With GW (G₀W₀@PBE), we obtain for ordered WS₁.₂₅Se₀.₇₅ [#6] (Pm chemical order, 55% hetero-pairs) a calculated smallest valence-to-conduction band gap at the same k-point of 1.643 eV. Calculations on PbGeO2 [P4/nmm] with rev-vdW-DF2 yield a calculated smallest valence-to-conduction band gap at the same k-point of 1.571 eV. Calculations on Al3NP2 [P3m1] with B3PW91 yield a calculated smallest valence-to-conduction band gap at the same k-point of 1.311 eV. Calculations on BaCaTi2O6 [P4/mmm] (at 4 GPa) with PBEsol yield a calculated smallest valence-to-conduction band gap at the same k-point of 2.082 eV. Calculations on GaGe₂SbSe₅ [#156] with LDA (remark: doubtful: the gap is so narrow that the bands may be crossed or inverted) yield a calculated smallest valence-to-conduction band gap at the same k-point of 0.388 eV. Calculations on MgPb₂S₂Se [#164] with RPBE yield a calculated smallest valence-to-conduction band gap at the same k-point of 0.983 eV. With HSE06, we obtain for Al₃YN₄ [#156] (at the lattice parameters of InAl₃N₄) a calculated smallest valence-to-conduction band gap at the same k-point of 3.740 eV. With PBEsol, we obtain for InF₃ (indium trifluoride) [#167] a calculated smallest valence-to-conduction band gap at the same k-point of 4.256 eV. When InF3 (R-3c) is measured, the band gap is 8.2 eV. With r²SCAN, we obtain for B₃NPAs [#8] a calculated smallest valence-to-conduction band gap at the same k-point of 0.443 eV. Calculations on NbAlSr₃O₇ [#107] with PBEsol yield a calculated smallest valence-to-conduction band gap at the same k-point of 0.665 eV. Calculations on LuTaO4 [P-4m2] (at 1.5 GPa) with PBE0@PBE yield a calculated smallest valence-to-conduction band gap at the same k-point of 5.844 eV. With GW (G₀W₀@PBE), we obtain for InBN₂ [#156] a calculated smallest valence-to-conduction band gap at the same k-point of 1.597 eV. With GW (G₀W₀@PBE), we obtain for TaCu₃Se₃S [#160] a calculated smallest valence-to-conduction band gap at the same k-point of 2.631 eV. With GW (G₀W₀@PBE), we obtain for α-quartz silicon(IV) oxide [#154] (+2% biaxial strain parallel to (0001)) a calculated smallest valence-to-conduction band gap at the same k-point of 9.114 eV. Experimentally, unstrained SiO2 (P42/mnm) has an optical gap of 8.75 eV (single crystal, 290 K, optical absorption threshold). Calculations on MgSr₂BaGe₂O₈ [#164] with r2SCANh yield a calculated smallest valence-to-conduction band gap at the same k-point of 5.321 eV. With HSE06, we obtain for Hf₂PbBaO₆ [#123] a calculated smallest valence-to-conduction band gap at the same k-point of 4.883 eV.